Within GGA-PBEsol, Co4FePt3 in I4/mmm (+3% biaxial strain in the (001) plane) (remark: doubtful) is found to have a ΔE vs. the undeformed cell of 19.35 meV per atom.
the tin silicide SnSi5 in P3m1 was studied in GGA-PBE, where its crystallographic density Dx equals 3.155 g/cc, its average nearest-neighbor distance ⟨dNN⟩ equals 2.400 Å, its a equals 4.000 Å, its lattice parameter c equals 9.842 Å and its mean Sn-site bond distance (CN = 4) equals 2.549 Å.
Within GGA-PBE, the strontium lead niobium oxide SrPbNb2O6 in P4/mmm (+2% biaxial strain in the (001) plane) is found to have a DOS near EF (about ±0.2 eV) of 0.335 states/eV per atom, a ΔE vs. the undeformed cell of 11.13 meV per atom and a mean biaxial stress (tension positive) of 6.389 GPa.
Mg3FeSi2O8 in Pmc2_1 was studied in r²SCAN, where its net magnetic moment μ equals 0.3 μ_B/atom.
Within PET-OMat-S (machine-learned potential), A-type Y2O3 in P-3m1 is found to have an average volume per atom of 14 Å³/atom. As measured, Y2O3 (Ia-3) has a volume of 14.87 Å³/atom (diffraction).
Within LDA, Heusler VMn2Al (remark: doubtful) is found to have a net magnetic moment μ of 0.5 μ_B/atom. In the lab, it shows a saturation moment per atom of 0.5 μB (L2_1 Heusler).
Within r²SCAN, a 2D form of cadmium chloride CdCl2 is found to have an ionization potential of 8.4 eV.
Within PET-OMat-S (machine-learned potential), SbBN2 in R3m (remark: without LO-TO splitting) is found to have a highest Γ-point phonon frequency of 882 cm-1.
the sodium bismuth sulfide NaBiS2 in I4_1/amd (+2% biaxial strain in the (001) plane) was studied in r²SCAN, where its average volume per atom equals 24 Å³/atom.
In3PAsBi in Pm (+1.6% biaxial strain in the (001) plane) was studied in GGA-PBE, where its calculated energy gap equals 0.0 eV.
Within LDA, In2PAs in P-4m2 (+3% uniaxial strain along [001]) is found to have a ΔE vs. the undeformed cell of 4.082 meV per atom and a uniaxial stress (tension positive) of 1.735 GPa.
Within GGA-PBE, Pb2ZrTiO6 in Pmm2 (remark: doubtful) is found to have a me* of 1.04 m_0.